rhombohedral Sb in R-3m, +1% biaxial strain in the (0001) plane by GGA-PBE (remark: doubtful) → density of states within about 0.2 eV of the Fermi level 0.054 states/eV per atom
Nb3Sb in Pm-3n by GGA-PBEsol → longitudinal speed of sound in a polycrystal 5.769 km/s, transverse speed of sound in a polycrystal 3.115 km/s, elastic Debye temperature 395.4 K; vs measured: Debye temperature 345 K (by calorimetry)